Calculated properties

Within optB88-vdW, L10 CoPt (P4/mmm) (ε_[001] = -0.5%, uniaxial) is found to have a net magnetic moment μ of 1.09 μB per atom. As measured, unstrained CoPt (P4/mmm) has a net moment of 1.2 μB/atom.

TiCo4Pt (F-43m) was studied in DFT (PBEsol), where its mean atomic volume equals 11.9 Å³/atom.

Within HISS, Hf2Zr2RuRh3 (Pm) (Amm2 ordering, 40% unlike pairs) is found to have an average DOS within approximately ±0.4 eV of the Fermi level of 0.311 states/eV per atom.

Within DFT (r2SCAN), Y2Pt10In3Ga (Amm2) (using the Y2Pt10Al3Ga cell parameters) is found to have a mean nearest-neighbour distance of 2.715 Å and an average nearest-neighbor distance at the 12-coordinate In site of 2.785 Å.

Within OFR2, BaSrCo4O8 (P-3) (ε_[0001] = +3%, uniaxial) is found to have a maximum local spin moment of 2.176 μB.

Within DFT (r2SCAN), CaMgAg3AuIn2 (R-3m) (remark: doubtful: it includes the strain energy of another functional's geometry) is found to have a ΔE relative to the Cm configuration of -3.753 meV atom⁻¹.

AgPS2 (P4mm) was studied in DFT (r2SCAN), where its density equals 4.496 g/cm^3, its mean nearest-neighbour distance equals 2.266 Å, its unit cell dimension a equals 3.573 Å, its c equals 5.871 Å and its mean radius of the first coordination shell around the phosphorus site equals 2.041 Å.

Within mBEEF, C5FeO5 (C2/c) (remark: doubtful) is found to have a hole effective mass (harmonic mean over directions) of 7.332 m₀.

URuGa5 (P4/mmm) was studied in DFT (PBEsol) (remark: not the ground state), where its average DOS within approximately ±0.2 eV of the Fermi level equals 0.852 states/eV per atom, its spin polarisation near the Fermi level equals 3.69 % and its maximum local spin moment equals 1.282 μB.

Within DFT (PBEsol), double perovskite Ba2MnWO6 (Fm-3m) (remark: not the ground state) is found to have a mean atomic volume of 13.5 Å³/atom.

Within PET-MAD-S 1.6 (machine-learned potential), ordered SiAs0.5P0.5 (Amm2) (remark: without LO-TO splitting) is found to have a highest optical phonon frequency at Γ of 434 cm⁻¹.

Within r2SCAN+rVV10, Nb4CrMoB4 (P4/m) (using the Nb4CrCuB4 cell parameters) is found to have a calculated energy band gap of 0.00 eV.

Si4CSn3 (Pmm2) (biaxially strained by +2% in the (001) plane) was studied in DFT (r2SCAN), where its mean atomic volume equals 22.4 Å³/atom.

Within DFT (r2SCAN), Zr2WGe2 (P4/mbm) is found to have an average DOS within approximately ±0.2 eV of the Fermi level of 0.274 states/eV per atom.

Within hybrid DFT (HSE06), Eu (P63/mmc) is found to have a bulk elastic modulus of 11 GPa. Experimentally, Eu (Im-3m) has a bulk modulus of 8.3 GPa.

Within DFT (r2SCAN), Pt5Ni3 (Cmmm) (ISPIN = 1) is found to have an average DOS within approximately ±0.4 eV of the Fermi level of 1.674 states/eV per atom.

SrScAg2Ga2 (P-3m1) (ε_[0001] = +1.5%, uniaxial) was studied in hybrid DFT (HSE06), where its calculated energy band gap equals 0.00 eV.

Within GW (G0W0 from HSE06), HNiOCl (Cm) (parallel spins) is found to have a calculated energy band gap of 5.98 eV.

Within DFT-LDA, ScAl5B2N8 (P3m1) is found to have a calculated energy band gap of 2.19 eV.

Within DFT (r2SCAN), CrCo3 (Pm-3m) is found to have a bulk elastic modulus of 293 GPa.

Within DFT (PBEsol), AlGaS2Te (Pmm2) (+4.5% shear, axes [100] and [001]) is found to have an energy difference ΔE with respect to the unstrained lattice of 3.356 meV atom⁻¹ and a shear stress σ_s of 0.954 GPa.

Within hybrid DFT (HSE06), PbCdSTe (R3m) (P = 1.5 GPa) is found to have a ΔV/V_0 of -2.536 %.

Within SevenNet-0 (machine-learned potential), B7N5P2 (R3m) (biaxially strained by -1.5% in the (11-20) plane) is found to have a mean atomic volume of 7.4 Å³/atom.

In5N4P (R3m) (ε_[11-20] = +1%, uniaxial) was studied in DFT (PBEsol), where its mean atomic volume equals 17.3 Å³/atom.